Simulation summary

GaBAs₂ (space group #160) | HSE06@PBE | calculated smallest direct gap 0.841 eV
Pt₃Al₇ (space group #229), Ge substituting for Al (GeAl) (4-fold site), with 7.14% germanium | LDA+SOC (remark: doubtful) | mean density of states in a window of roughly ±0.4 eV centred on EF 0.242 states/eV per atom
ordered Zn₀.₅Cd₀.₅SnAsP (space group #1) | mBJ | conduction-band effective mass 0.08 mₑ
(100)-oriented MnP-type tungsten monophosphide surface, 5.7 Å slab | LDA | average distance from each atom to its closest neighbor 2.414 angstrom | extent of the slab's atomic coordinates along the surface normal 4.561 angstrom | minimum interatomic distance 2.362 angstrom
(100)-oriented NiCuAl surface (space group #44), 5.5 Å slab | GGA-PBE | work function Φ 4.33 eV
BaAg4Sb2 (space group R-3m), neutral Ag vacancy (10-fold site), 28-atom cell | GGA-PBE | mean density of states in a window of roughly ±0.4 eV centred on EF 0.190 states/eV per atom
ordered In₀.₅Ga₀.₅As₀.₇₅Sb₀.₂₅ (space group #160), Sn substituting for In (SnIn) (next to 4 As), substituted fraction x = 1/8 | LDA (remark: doubtful: it includes the strain energy of another functional's geometry) | substitution energy E_sub 0.65 eV
CrBr₂Cl, two-dimensional (2D) nanosheet | GGA-PBE | magnetization M 0.75 Bohr magnetons per atom
YSi₂TaO₈ (space group #119), neutral Ta-on-Si antisite defect (TaSi) (site 2 of 2), 36-atom cell, chemical potentials of the pure elements | RPBE (remark: doubtful: it includes the strain energy of another functional's geometry) | defect formation energy 3.26 eV
TeS₃ (space group #229), I substituting for Te (ITe), substituted fraction x = 1/8 | rSCAN (remark: doubtful: it includes the strain energy of another functional's geometry) | substitution energy E_sub 0.50 eV
SrHfO₃ (strontium hafnium oxide) (space group #62), (001) surface plane, 11.5 Å slab | GGA-PBE | electron affinity χ 1.98 eV
SnCdSSe (space group R3m), sheet, 3 layers | r²SCAN (remark: doubtful) | electron affinity χ 4.34 eV
Hf₂CO (space group #166), N substituting for C (NC), with 25% nitrogen | GGA-PBE | mean density of states in a window of roughly ±0.4 eV centred on EF 0.268 states/eV per atom
A15 Ti₃Ir | GGA-PBEsol | cell length a 4.952 angstrom [lab value: a = 5.012 Å (A15)]
BiScSTe2, sheet | LAK (remark: doubtful) | ionisation energy 6.18 eV
AgInTe2 (space group R3m) | GGA-PBE | cell volume per atom 35.2 Å^3/atom [lab value: AgInTe2 (I-42d): volume 33.02 Å³/atom (diffraction)]
WSeTe (space group #186), two-dimensional (2D) nanosheet, 2 monolayers | rev-vdW-DF2 (remark: doubtful) | conduction-band effective mass 0.54 mₑ
AuTl₂ (space group #140) | PW91 | mean density of states in a window of roughly ±0.4 eV centred on EF 0.431 states/eV per atom
ordered Hf₀.₅Zr₀.₅S₀.₅Se₁.₅ (space group #156), neutral Zr-on-Se antisite defect (ZrSe) (site 2 of 3), 24-atom cell, chemical potentials of the pure elements | LDA (remark: doubtful: it includes the strain energy of another functional's geometry) | defect formation energy 2.65 eV
Zn₃SeTe₂ (space group #156) | PET-OMAD-S (machine-learned potential) | G_VRH 24.47 GPa | Young's modulus (Voigt–Reuss–Hill average) 63.61 GPa | elastic stiffness constant C11 91.65 GPa | elastic stiffness constant C12 36.21 GPa | elastic stiffness constant C13 30.81 GPa | elastic stiffness constant C33 97.15 GPa
(110)-oriented HfSiTe₄ surface (space group #36), 11.4 Å slab | LAK | electron affinity χ 4.15 eV
VGe₃ (space group #223), neutral vanadium-on-Ge antisite defect, supercell of 32 atoms | GGA-PBEsol (remark: doubtful) | average displacement of first-nearest-neighbor atoms away from the defect site -0.067 angstrom | largest displacement of a host atom 0.200 angstrom
ordered Ba₀.₅Sr₀.₅SiN₂ (space group #36) | revPBE+D3(BJ) (remark: doubtful) | conduction-band effective mass 0.45 mₑ
PtS2 (space group P-3m1), sheet, 2 layers | GGA-PBEsol | ionisation energy 5.61 eV